Simulation summary

According to DFT-LDA, monoclinic CuCd2InSe4 (space group Cm) has a lowest zone-center optical phonon frequency (negative if imaginary) of 36.32 cm⁻¹. According to DFT (PBEsol), triclinic ordered Zn0.5Hg0.5Se0.25S0.75 (space group P1) has an enthalpy of formation of -0.40 eV per atom. According to r2SCAN meta-GGA, orthorhombic BaScAgS2Se (space group Cmcm) (at 1 GPa) has a longest Se–neighbour distance in the first coordination sphere of 2.775 angstrom and a volumetric change of -1.774 %. At the DFT (PBEsol) level, tetragonal MgTaRh2 (space group I4/mmm) shows an elastic stiffness coefficient c13 of 180.8 GPa, an elastic stiffness coefficient c33 of 269.3 GPa, an elastic stiffness coefficient c44 of 100.7 GPa, a free-carrier plasma energy averaged over all directions of 4.372 eV, an unscreened plasma energy in the basal plane of 1.959 eV and a c-axis unscreened plasma energy of 7.048 eV. According to vdW-DF3-opt2, orthorhombic ordered Mg0.75Cd0.25Te0.5S0.5 (space group Cmm2) has a hole effective mass (harmonic mean over directions) of 0.474 m₀, a highest zone-center phonon frequency of the computed cell of 309.8 cm⁻¹ and a formation energy referenced to the P-43m phases of Mg3CdTe4 and Mg3CdS4 of 44.33 meV per atom. According to r2SCAN meta-GGA, MgPt2Ga (space group P4/mmm) has an elastic stiffness coefficient c13 of 133.3 GPa, an elastic stiffness coefficient c33 of 231.9 GPa, an elastic stiffness coefficient c44 of 70.23 GPa, a Hill-averaged Poisson ratio of 0.320, a polycrystalline longitudinal sound velocity of 4.424 km/s and a transverse sound velocity v_t of the polycrystalline aggregate of 2.276 km/s. At the DFT-LDA level, tetragonal SrRuP (space group P4/nmm) (remark: doubtful: it includes the strain energy of another functional's geometry) shows an enthalpy of formation of -0.87 eV per atom. At the r²SCAN+rVV10 level, cubic IrNi3 (space group Pm-3m) shows an electronic density of states near the Fermi level (within about 0.2 eV) of 1.575 states/eV per atom, a free-carrier plasma energy averaged over all directions of 6.799 eV and a ρ_0λ averaged over transport directions of 4.347 10⁻¹⁶ Ω m². According to DFT (PBEsol), NaAgZnS2 (space group P3m1) (remark: without LO-TO splitting) has a top zone-centre optical mode of 260 cm⁻¹. According to r2SCAN meta-GGA, rhombohedral AgAlSe2 (space group R-3m) has a calculated E_g^dir of 1.769 eV. Experimentally, AgAlSe2 (I-42d) has a band gap of 2.55 eV. According to PBEsol+D3, rhombohedral InGa5Sb6 (space group R3) (+2% biaxial strain in the (0001) plane) has an energy difference ΔE with respect to the unstrained lattice of 8.373 meV per atom and an avg. in-plane stress (+ = tension) of 2.261 GPa. At the vdW-DF3-opt1 level, AlGa2P2Sb (space group Imm2) shows a cell volume per atom of 23.1 Å³ per atom. At the TM level, tetragonal Hf3MoRu2 (space group P4/mmm) (remark: doubtful) shows an electronic density of states near the Fermi level (within about 0.2 eV) of 0.645 states/eV per atom. According to DFT (PBEsol), GaInS2 (space group R3m) (remark: doubtful: it relaxed to a cell whose proportions differ from the given one's by over 8%) has an enthalpy of formation of -0.48 eV per atom. According to HSE06 hybrid DFT, cubic MgHfIrTl (space group F-43m) has an electron band mass of 0.87 m₀. At the DFT (PBEsol) level, cubic ZnPd2Cu (space group Fm-3m) shows an enthalpy of formation of -0.40 eV per atom. At the r2SCAN meta-GGA level, tetragonal ordered Mg0.25Hg0.25Zn0.5Se (space group P-4m2) shows an enthalpy of formation of -0.84 eV per atom. According to PET-OMAD-S (machine-learned potential), tetragonal BaPd2Ag4 (space group I4/mmm) has an elastic stiffness coefficient c44 of 26.30 GPa and a Hill-averaged Poisson ratio of 0.369. At the DFT (PBEsol) level, InGaAl2P4 (space group Cm) (-3% biaxial strain in the (001) plane) shows a cell volume per atom of 20.8 Å³ per atom. According to vdW-DF-cx, monoclinic ordered Sc0.25In0.25Ga0.5N (space group C2/m) has a calculated band gap E_g of 1.51 eV. At the DFT-LDA level, BeS (space group F-43m) (on the lattice of BeSe) shows a calculated E_g^dir of 4.064 eV. At the r2SCAN meta-GGA level, tetragonal ZrAgGa2 (space group P4/mmm) (at 6 GPa) shows a lowest zone-center optical phonon frequency (negative if imaginary) of 100.9 cm⁻¹. According to vdW-DF, rhombohedral Sc2S3 (space group R-3c) has a cell volume per atom of 22.0 Å³ per atom. According to DFT (PBEsol), orthorhombic Cu2GeS3 (space group Imm2) (+2.4% uniaxial strain along [001], other dimensions held) has a lowest zone-center optical phonon frequency (negative if imaginary) of 70.91 cm⁻¹.